DFT results

Compound; Space group; System; Method; Remark; Result; lab value
alpha-titanium silicocarbide; -; -; optB86b-vdW; -; ΔHf -0.92 eV per atom; -
rock-salt silver monofluoride; -; -; HSE06; -; ΔHf -1.06 eV per atom; formation enthalpy -48.5 kcal/mol (NaCl type, 298 K)
alpha-tungsten hexachloride; -; -; revPBE; it relaxed far from the starting structure; "a-axis lattice constant 8.126 Å; unit-cell parameter c 20.447 Å"; a = 6.1, c = 16.71 Å (α)
VPbO3Cl; Pnma, orthorhombic; -; rev-vdW-DF2; -; ΔHf -2.03 eV per atom; -
tetragonal potassium azide; -; structure from r2SCAN relaxation; r2SCAN with independent particles and HSE06's gap, at long wavelengths; -; "optical refractive index 1.74; birefringence δ 0.415"; size of the birefringence 0.14 (at 589 nm, approximate value)
Ti2AlC MAX phase; P63/mmc; -; r²SCAN; -; ΔHf -0.79 eV per atom; -
rock-salt barium sulphide; Fm-3m, cubic; -; revPBE; -; a-axis lattice constant 6.490 Å; a = 6.387 Å (rock-salt)
pyrochlore ytterbium titanate; -; -; r2SCAN0; -; computed band-gap energy 5.60 eV; -
rock-salt calcia; -; -; AM05; -; a-axis lattice constant 4.778 Å; a = 4.811 Å
antimony arsenide; R3m, rhombohedral; -; r2SCANh; -; "a-axis lattice constant 4.037 Å; unit-cell parameter c 11.341 Å"; a = 4.066, c = 10.889 Å (single crystal, 295 K, single-crystal X-ray diffraction)
YIG (YIG); -; -; rev-vdW-DF2; -; computed band-gap energy 0.57 eV; band gap 2.8 eV
NH4Cl; P-43m; -; PBEsol; -; "G (polycrystalline average) 14.9 GPa; effective isotropic Young modulus Y 37.8 GPa; isotropic Poisson's ratio 0.273; second-order elastic constant C11 48.4 GPa; second-order elastic constant C12 17.5 GPa; second-order elastic constant C13 17.5 GPa"; -